Computed values

PBEsol predicts that Sn$_{2}$BiTaO$_{6}$ (P4/mmm) has a ΔE$_{f}$ of -1.4 eV per atom. PBE predicts that In$_{2}$Ga$_{2}$Al$_{3}$As$_{7}$ (I$\bar{4}$m2) has a hole effective mass m$_{h}$* harmonically averaged over directions of 0.092 m_e. SevenNet-l3i5 (machine-learned potential) predicts that CsScCl$_{4}$ (R$\bar{3}$m) has a volume of 31 Å³/atom. Measurements on MnB2 (P6/mmm) find a saturation moment per atom of 0.0833 μB (AlB2 type, bulk magnetic measurements). PBEsol gives MnB$_{2}$ (P6/mmm) (remark: not the ground state) a magnetic moment of 0.6 μB per atom. PBE predicts that EuGa$_{3}$Al (I4mm) (remark: doubtful) has a density of states within about 0.2 eV of the Fermi energy of 0.395 states/eV per atom and a spin polarization ratio near the Fermi energy of 44.35 %. PET-OMat-S (machine-learned potential) gives RhNiAl2 (C2/m) (remark: without LO-TO splitting) a highest phonon wavenumber at q = 0 (without LO–TO splitting) of 359 cm⁻¹. r²SCAN gives ordered Sr$_{0.5}$Ca$_{0.5}$CO$_{3}$ (Pmc2$_{1}$) (remark: doubtful) a hole effective mass m$_{h}$* harmonically averaged over directions of 3.970 m_e. LDA predicts that HfFe6Ga6 (Immm) (+3% biaxial strain in the (001) plane) has a unit-cell parameter a of 5.009 Å, a lattice constant b of 8.357 Å, a unit-cell parameter c of 8.212 Å, a density of 9.003 g cm⁻³, an average nearest-neighbor distance ⟨d$_{NN}$⟩ of 2.476 Å and a shortest Fe nearest-neighbour distance of 2.406 Å. PBE+D3(BJ) gives MoReS$_{3}$Se (P3m1) (under biaxial strain of -2% in the (0001) plane) a volume of 17 Å³/atom. Experimentally, unstrained MnGa2Se4 (I-4) has an ordered moment of 4.8 μB (for Mn, neutron powder diffraction at 4.2 and 3 K). LDA gives MnGa$_{2}$Se$_{4}$ (I$\bar{4}$2m) (under biaxial strain of -1.6% in the (001) plane) a largest atomic spin magnetic moment of 4.575 μ_B. HSE06@PBE gives MgSeO$_{4}$ (Cmcm) (under biaxial strain of +3% in the (001) plane) a calculated electronic band gap of 4.7 eV. LDA predicts that MnV$_{2}$O$_{6}$ (C2/m) has a largest atomic spin magnetic moment of 4.029 μ_B. r²SCAN predicts that CrZn$_{3}$Fe$_{8}$O$_{16}$ (C222) has a largest atomic spin magnetic moment of 4.130 μ_B. In experiments on SrTiO3 (cubic perovskite), the smallest direct gap is 3.75 eV (298 K, Gamma-Gamma). PW91 predicts that SrTiO$_{3}$ (Amm2) has a calculated lowest direct band-gap energy E$_{dir}$ of 2.293 eV. PBE+D3 predicts that In2GaN3 (Cm) has a volume of 15 Å³/atom. PBE predicts that NiWF$_{6}$ (R$\bar{3}$) (remark: doubtful) has an elastic stiffness constant C$_{44}$ of 28.08 GPa, a ν$_{H}$ of 0.325, a polycrystalline longitudinal elastic wave velocity v$_{l}$ of 3.747 km/s, a S-wave velocity of the polycrystalline material of 1.908 km/s and a θ$_{D}$^el of 273.7 K. PBEsol predicts that RuCoSi$_{2}$ (P2$_{1}$) has a magnetic moment of 0.2 μB per atom. PBEsol gives Cd4HgTe5 (Imm2) (+0.5% uniaxial strain along [100]) a volume of 34 Å³/atom. r2SCAN+D3(BJ) predicts that MoSeTe (P$\bar{3}$m1) has a ΔE$_{f}$ of -0.5 eV per atom. HSE06@PBE gives a 2D sheet of NbWReS$_{6}$ (+3.6% in-plane biaxial strain) a calculated lowest direct band-gap energy E$_{dir}$ of 1.611 eV. Measurements on unstrained AuCu3 (Pm-3m) find a volume of 13.08 Å³/atom (diffraction). PBEsol predicts that auricupride (AuCu$_{3}$) (under biaxial strain of +0.8% in the (001) plane) has a volume of 13 Å³/atom. PET-OMAD-S (machine-learned potential) gives In4Al2N5P (Cm) a Hill-averaged shear modulus G$_{H}$ of 54.11 GPa, an isotropic Young's modulus in the Voigt–Reuss–Hill (VRH) scheme of 142.3 GPa, a ν$_{H}$ of 0.315, an empirically predicted hardness H$_{V}$ of 8.171 GPa, a polycrystalline longitudinal elastic wave velocity v$_{l}$ of 5.953 km/s and a S-wave velocity of the polycrystalline material of 3.092 km/s. PBEsol predicts that Heusler FeCo$_{2}$Ge (remark: doubtful) has a density of states within about 0.2 eV of the Fermi energy of 0.893 states/eV per atom and a spin polarization ratio near the Fermi energy of -56.55 %. r²SCAN predicts that ordered YTa$_{0.5}$Nb$_{0.5}$O$_{4}$ (P2) (at 12 GPa) has a unit-cell parameter a of 5.034 Å, a lattice constant b of 5.273 Å, a unit-cell parameter c of 5.211 Å, a density of 6.991 g cm⁻³, an average nearest-neighbor distance ⟨d$_{NN}$⟩ of 1.953 Å and a shortest Nb nearest-neighbour distance of 1.843 Å.